r2SCAN predicts that As₃In₂IrSr₂ in P-6m2 has a calculated bandgap of 0.00 eV.

G₀W₀@r2SCAN gives O₁₂Sr₉Y₂ in Cmmm a calculated minimum direct G0W0 band gap without excitonic effects of 5.53 eV.

r2SCAN gives Hf₂MgN₃ in Pnma a ΔR between polarizations at 555 nm of 46 points.

r2SCAN predicts that Al₂BC in R3m (non-spin-polarized) has an atomic volume of 10.8 Å³/atom.

r2SCANh predicts that BaHgP₂Sn in Cc has a calculated minimum direct band gap of 0.94 eV, a ρ of 6.32 g/cm3 and an energy relative to the most stable decomposition products of 35 meV per atom.

r2SCAN+rVV10 predicts that the (001) surface of Ag₂HgO₂ in P2₁/c has a specific surface energy of 0.79 J/m².

Measurements on GaSb (F-43m) find a thermal conductivity of 0.33 W/(cm K) (cubic, 300 K). HSE06 gives gallium antimonide-I (temperature: 300) a largest eigenvalue of the κ_l tensor at room temperature (HSE06 + BTE) of 39.16 W/mK, a κ_L,avg (300 K, isotopically pure, BTE, HSE06) of 40.11 W/mK, a relative weight of the four-phonon channel in the scattering of phonons that carry heat, from HSE06-based Boltzmann transport at room temperature of 20.2 %, a phonon mean free path at 50% cumulative lattice thermal conductivity at room temperature (BTE, HSE06) of 670.6 nm, a lattice thermal conductivity along the a axis at room temperature from the Boltzmann transport equation with HSE06 of 39.16 W/mK and a κ_ph,b (300 K, HSE06 BTE) of 39.16 W/mK.

HSE06 gives MgO₈Zn₇ in P3m1 a net magnetization of 0.00 μB per atom.

In experiments on Ag3Sn (Pmmn), the volume is 18.49 Å³/atom (diffraction). r2SCAN gives Ag₃Sn in Fm-3m an atomic volume of 19.0 Å³/atom.

a model fitted to full electron-phonon transport (PBEsol, on bands fitted to HSE06's, with spin-orbit coupling) gives As₄GeSiZn₂ in I-4 (carriers: electrons) a maximum power factor S²σ with electrons as carriers of 40 μW/(cm K²).

r2SCAN+U gives ThTiO4 in I41/amd a ΔE_f of -3.75 eV per atom.

HSE06 predicts that AuF₅Pb in C2/c has a HSE06 density-of-states hole mass m_dh of 3.38 m_e, a conduction-band DOS effective mass from HSE06 of 1.89 m_e, a valence band complexity factor N_v*K* from HSE06 of 2.1, a smallest principal hole effective mass (HSE06) of 0.88 m_e, a m_h* in the heaviest direction (HSE06) of 7.11 m_e and a smallest HSE06-calculated vertical energy distance from the hole band to the next band near the VB edge of 1.24 eV.